DFT results

Zr2Pd4ZnAl (P-3m1), (10-10) surface, 3.7 Å film / HSE06 / density of states within about 0.2 eV of the Fermi level: 0.375 states/eV per atom
β-lutetium pyrosilicate, point defect Rh_Lu, sublattice concentration 1/6 / PBEsol / computed widest gap near the Fermi level: 1.899 eV / computed gap between filled and empty levels: 1.899 eV [measured: undoped Lu2Si2O7 (C2/m): optical gap 7.15 eV (10 K, exciton peak in synchrotron VUV luminescence excitation)]
Ta4CoP (P4/mcc), point defect As_P, sublattice concentration 1/4 / r2SCAN / substitution energy: 1.05 eV
Mg2TeS (Cmmm) / HSE06 / computed band gap: 3.15 eV